DFT results

SrSeO3 [Pnma] was studied in HSE06, where its theoretical width of the largest electronic gap close to EF equals 5.361 eV and its theoretical E_LUMO − E_HOMO equals 5.361 eV.
rock-salt SrO [Fm-3m] was studied in MS-PBEl, where its theoretical width of the largest electronic gap close to EF equals 3.687 eV and its theoretical E_LUMO − E_HOMO equals 3.687 eV. Measurements on it find a band gap of 5.7 eV.
A Sn-for-Zr substitution (SnZr) in O₉Pb₃TiZr₂ [Cm, monoclinic] (on 1 of 6 sublattice sites) was studied in WC, where its theoretical width of the largest electronic gap close to EF equals 2.635 eV and its theoretical E_LUMO − E_HOMO equals 2.635 eV.
Within HSE06, Pb7SeTe6 [I4/mmm] is found to have a theoretical width of the largest electronic gap close to EF of 1.004 eV and a theoretical E_LUMO − E_HOMO of 1.004 eV.
Within HSE06, a Ti-for-Sn substitution (TiSn) in O₈SiSn₆ [I-4m2, tetragonal] (on 1 of 12 sublattice sites) (remark: doubtful: the moment doesn't fit the electron count, so bands are partly filled on this k-mesh) is found to have a theoretical width of the largest electronic gap close to EF of 1.449 eV, a theoretical E_LUMO − E_HOMO of 0.000 eV, a total magnetic moment per cell of 1 μ_B and a max. atomic spin moment ms of 0.767 μ_B.
Within DD-r²SCANH, In3GaP2As2 [P-4m2] is found to have a theoretical width of the largest electronic gap close to EF of 1.040 eV and a theoretical E_LUMO − E_HOMO of 1.040 eV.
A Pb-for-vanadium substitution (Pb_V) in scheelite O₄ScV (on 1 of 4 sublattice sites) was studied in HSE06, where its theoretical width of the largest electronic gap close to EF equals 2.960 eV, its theoretical E_LUMO − E_HOMO equals 0.037 eV, its total magnetic moment per cell equals 1 μ_B and its max. atomic spin moment ms equals 0.258 μ_B. When undoped O4ScV (I41/amd) is measured, the optical gap is 3.49 eV (77 K, lowest band of the luminescence excitation spectrum).
La3CuSiS7 [P63] was studied in optB86b-vdW, where its theoretical width of the largest electronic gap close to EF equals 1.763 eV and its theoretical E_LUMO − E_HOMO equals 1.763 eV.
In4P3As [I212121] was studied in r²SCANh, where its theoretical width of the largest electronic gap close to EF equals 1.225 eV and its theoretical E_LUMO − E_HOMO equals 1.225 eV.
Within r²SCAN, Ga₂Se₄Zn [P-42m, tetragonal] is found to have a theoretical width of the largest electronic gap close to EF of 1.685 eV and a theoretical E_LUMO − E_HOMO of 1.685 eV. Experiment gives Ga2Se4Zn (phase not stated) a band gap of 2.2 eV (298 K, approximate; structure uncertain).
A Li-for-Zn substitution (LiZn) (site 1 of 2) in CdMg₃Te₆Zn₂ [Cm, monoclinic] (with 16.7% lithium) was studied in HSE06, where its theoretical width of the largest electronic gap close to EF equals 2.489 eV and its theoretical E_LUMO − E_HOMO equals 0.000 eV.
Within r²SCAN+D3(BJ), Bi₂S₂Te [R3m, rhombohedral] is found to have a theoretical width of the largest electronic gap close to EF of 0.956 eV and a theoretical E_LUMO − E_HOMO of 0.956 eV.
A Li-for-K substitution (LiK) in HgKRbTe [F-43m, cubic] (on 1 of 8 sublattice sites) was studied in HSE06, where its theoretical width of the largest electronic gap close to EF equals 2.317 eV and its theoretical E_LUMO − E_HOMO equals 2.317 eV.
Within HSE06, a neutral Al vacancy (VAl) (next to 2 As and 2 Sb) in Al₃As₂Ga₃Sb₄ [Pmm2, orthorhombic] (24 atoms per supercell) is found to have a theoretical width of the largest electronic gap close to EF of 0.299 eV and a theoretical E_LUMO − E_HOMO of 0.000 eV.
BiK₂Rb [Fm-3m, cubic] was studied in evGW0@r²SCAN, where its theoretical width of the largest electronic gap close to EF equals 0.886 eV and its theoretical E_LUMO − E_HOMO equals 0.886 eV.
A P-for-N substitution (PN) (3-fold site) in BaClN₃ [P2₁/m, monoclinic] (on 1 of 18 sublattice sites) was studied in HSE06, where its theoretical width of the largest electronic gap close to EF equals 3.717 eV and its theoretical E_LUMO − E_HOMO equals 3.717 eV.